Simulation summary

formula  space group  method  result  observed
cubic Pb$_2$EuAl$_3$O$_8$  Pn$\bar{3}$m  r2SCAN meta-GGA  net spin moment 0.43 μB/atom  -
tetragonal MnRhPdAl  I$\bar{4}$m2  r2SCAN meta-GGA  manganese electric field gradient (V$_{zz}$) -0.77 ×10²¹ V/m²; (V$_{xx}$ − V$_{yy}$)/V$_{zz}$ at the Mn site 0.00; Mn NQCC (absolute value) 6.16 MHz; highest NQR transition frequency for Mn 1.85 MHz; rhodium electric field gradient (V$_{zz}$) 3.93 ×10²¹ V/m²; (V$_{xx}$ − V$_{yy}$)/V$_{zz}$ at the Rh site 0.00  -
tetragonal Co$_5$SiB$_2$  I4/mcm  r2SCAN meta-GGA  number of 3d electrons per cobalt atom in filled states 7.8; Co 3d-band center vs. E$_F$ (occupied states) -2.65 eV; number of 3p electrons per silicon atom in filled states 3.1; Si 3p-band center vs. E$_F$ (occupied states) -4.91 eV; number of 2p electrons per boron atom in filled states 2.7; B 2p-band center vs. E$_F$ (occupied states) -5.27 eV  -
triclinic SrAu$_6$Al$_3$  P1  r2SCAN meta-GGA  width of the hyperbolic frequency range 0.00 eV; mean ε2 over 800–2500 nm (interband only, no Drude term) 57  -
orthorhombic MgZn  Pnma  r2SCAN meta-GGA  resistivity–mean free path product along the worst axis 14.9 ×10⁻¹⁶ Ω m²  -
Ca4Al6O12S  I-43m  r2SCAN meta-GGA  electron effective mass for density of states calculations 0.45 m0; conduction band effective density of states N$_c$ at 300 K 7.5e+18 cm⁻³; ΔE to next CB 1.84 eV; density of states effective mass of holes 46 m0; valence-band effective DOS at 300 K 7.9e+21 cm⁻³; energy offset between the first and second valence bands 0.00 eV  -
orthorhombic KBC$_4$O$_8$  Cmcm  r2SCAN meta-GGA  cell volume per atom 13.2 A^3/atom  volume = 13.28 Å³/atom (295 K, diffraction)
orthorhombic BiAlO$_3$  Pcca  r2SCAN meta-GGA  effective mass of electrons along the crystallographic c axis 0.39 m0; electron m* (∥ b) 0.40 m0; electron effective mass along [100] 0.42 m0  -